Calculated properties

rSCAN gives beta-SbO2 (C2/c) (remark: doubtful: it includes the strain energy of another functional's geometry) an energy of formation of -1.60 eV per atom. Measurements on Sb2O4 (cervantite, Pna21) find a formation enthalpy of -907.5 kJ/mol (298.15 K).
mBJ gives rutile SnO2 a calculated band gap of 2.91 eV. As measured, it has a band gap of 3.6 eV (n-type).
vdW-DF2 gives Zn2CuIrLu4 (R-3m) (remark: doubtful) a density of states within about 0.2 eV of the Fermi level of 0.452 states/eV per atom.
PBEsol predicts that a neutral Sr vacancy (10-fold site) in Sr2Ca2Sb2O (Imm2) (35-atom cell) (remark: doubtful: the moment doesn't fit the electron count, so bands are partly filled on this k-mesh) has a net spin moment of the cell of 0.744 μB and a largest spin moment on one atom of 0.074 μB.
HSE06@PBE predicts that Zn3CdSe3Te (Pmm2) has a calculated band gap of 1.53 eV.
SevenNet-l3i5 (machine-learned potential) gives the (100) Hf2CN surface (C2/m) (14.6 Å thin film) a surface energy of 2.73 J/m².
PBE predicts that the (100) In4CuAg surface (I422) (13.7 Å thin film) (remark: doubtful) has a surface energy of 0.49 J/m².
MACE-MPA-0+D3(BJ) (machine-learned potential) predicts that P incorporated on the Se sublattice (PSe) (site 1 of 2) in γ-GaSe (biaxial ε∥ = +2% on (0001), doping level 1/14) has a substitution energy of 1.12 eV.
PET-OMat-S (machine-learned potential) predicts that a neutral vacant N site (Va_N) in MoVN2 (P63/mmc) (32-atom supercell, referenced to the pure elements) has a defect formation energy of 2.19 eV.
LDA predicts that the (001) Al2Co surface (P2/m) (12.7 Å thin film) has a work function of 4.61 eV.
HSE06@PBE gives a sheet of rhombohedral Bi2Te3 (R-3m) (2 layers) a calculated band gap of 0.98 eV. Experiment gives Bi2Te3 (rhombohedral tetradymite, R-3m) a band gap of 0.14 eV (film, 10 layers, 300 K, ARPES).
PBEsol gives a neutral Sr interstitial (Sr_i) in Cu2SrSb2 (P4/nmm) (calculated in a cell of 30 atoms) a density of states within about 0.4 eV of the Fermi level of 0.281 states/eV per atom.